Calculated properties

| Crystal | Space group | System | Method | Remark | Result | experiment |
|---|---|---|---|---|---|---|
| O8PoTh3 | Pm-3m | - | hybrid DFT (HSE06) | - | formation energy from the elements -3.21 eV/atom | - |
| Ir3Si5 | P-4n2 | - | DFT-PBEsol | - | atomic volume 14.2 Å3/atom | - |
| AlCo4Mn2Sn | R-3m | - | DFT (r2SCAN) | - | magnetic moment 1.18 Bohr magnetons per atom | - |
| Ag2Cr3Hf4Si3O24 | R32 | - | DFT (r2SCAN) | - | formation energy from the elements -2.60 eV/atom | - |
| AlOs2Ti | Fm-3m | (331) face | DFT (r2SCAN) | - | specific surface energy 3.04 J m⁻² | - |
| VS | P63/mmc | temperature: 300 | Boltzmann equation in r²SCAN+rVV10 | without scattering by spins | average κ_lat (r2SCAN+vdW, 300 K) 25.4 W/m·K; minimum principal component of κph(300 K) from the BTE at the r²SCAN level 23.14 W/m·K; max-to-min anisotropy ratio of the phonon thermal conductivity at 300 K from r²SCAN BTE calculations 1.29 | - |
| AsLaMgO | P4/nmm | - | hybrid DFT (HSE06) | - | computed minimum direct band gap 1.96 eV | - |
| CrO4V | Cc | - | r²SCAN+U | - | computed Kane energy EP of the lowest direct interband transition 0.05 eV; computed absorption onset offset E_onset − Eg 0.23 eV; Δn(589 nm) 0.537; refractive index at 589 nm 2.94 | - |
| NbP2 | Cmc21 | - | DFT (r2SCAN) | - | mass density 5.28 g/cm³; formation energy with respect to competing phases 62 meV/atom; cohesive energy 5.11 eV/atom; density of states at the Fermi level 0.57 per eV per atom | NbP2 (C2/m): density = 5.392 g/cm³ (X-ray) |
| Au2CuTaTe4 | P-42c | - | DFT (r2SCAN) | - | aa component of the lattice thermal conductivity tensor at 300 K (BTE with r2SCAN force constants) 1.96 W/m·K; b-axis κl at T = 300 K obtained by solving the BTE with the r²SCAN functional 1.96 W/m·K; κL along c at 300 K (r2SCAN-BTE) 1.83 W/m·K; phonon mean free path at which the normalized cumulative κL reaches 0.5 (BTE with r2SCAN, T = 300 K) 132.4 nm; direction-averaged phonon thermal conductivity of the isotopically pure crystal at 300 K from the Boltzmann transport equation with r2SCAN 1.92 W/m·K; τ_4ph⁻¹/τ_tot⁻¹ for heat-carrying modes (r2SCAN-BTE, T = 300 K) 13.2 % | - |
| Ba2C6F5Sr | P63/mmc | - | DFT (r2SCAN) | - | computed band gap 0.00 eV | - |
| Mg6S5Se | C2/m | - | hybrid DFT (HSE06) | - | atomic volume 18.0 Å3/atom | - |
| CdZnIn4Sn2As8 | C2 | - | rev-vdW-DF2 | - | atomic volume 28.1 Å3/atom | - |
| Al3GeLiSb2 | Imm2 | - | DFT (r2SCAN) | - | mass density 3.93 g/cm³; formation energy with respect to competing phases 29 meV/atom; cohesive energy 3.32 eV/atom | - |
| BaCaSn6 | P4/mmm | - | DFT (r2SCAN) | - | mass density 6.45 g/cm³; formation energy with respect to competing phases 117 meV/atom; cohesive energy 3.31 eV/atom; density of states at the Fermi level 0.25 per eV per atom | - |
| AlB2 | Cmcm | - | DFT (r2SCAN) | - | majority-minus-minority spin polarisation of the current 0.00 %; minimum plasma frequency over all directions 5.29 eV; maximum plasma frequency over all directions 8.14 eV; resistivity–mean free path product 14.1 10⁻¹⁶ Ω m²; (ρλ)_min (best transport axis) 9.1 10⁻¹⁶ Ω m²; ρ × λ (worst-case axis) 21.1 10⁻¹⁶ Ω m² | - |
| Cl2Pd | P21/c | - | Meep, on r²SCAN with the gap of HSE06 | - | wire-grid polarizer extinction ratio at 193 nm 22.4 dB; wire-grid polarizer transmittance at 193 nm 31 % | - |
| Ti2Zr | P6/mmm | (10-12) face | DFT (r2SCAN) | - | specific surface energy 1.92 J m⁻² | - |
| Co3Ta | P63/mmc | double counting: fixed, bands: r2scan, kelvin: 600 | r²SCAN+DMFT at 600 K with a fixed double counting | with mostly assumed scattering | paramagnetic DMFT electronic thermal conductivity at 600 K 33.7 W/m·K | - |
| FePd3 | P63/mmc | - | DFT (r2SCAN) | - | formation energy from the elements -0.15 eV/atom | FePd3 (Pm-3m): formation enthalpy = -63.99 kJ/mol (high-temperature direct synthesis calorimetry) |
| SnAs2 | Pbam | - | hybrid DFT (HSE06) | - | computed minimum direct band gap 0.89 eV | - |
| As2Ga2Ir2LaO6Sr3 | P4mm | - | DFT (r2SCAN) | - | formation energy from the elements -2.11 eV/atom | - |
| Rh3Y4 | R-3m | - | DFT (r2SCAN) | - | formation energy from the elements -0.78 eV/atom | - |
| DyAlO3 | Pnma | - | first-order quasi-harmonic phonons in HSE06 (with r²SCAN's k-mesh correction) | - | HSE06 volume at 300 K including vibrational effects 10.23 Å3/atom; fraction of the positive expansion contribution compensated by NTE modes (mode Grüneisen parameter γi < 0) at 300 K, calculated with HSE06 0.00 % | - |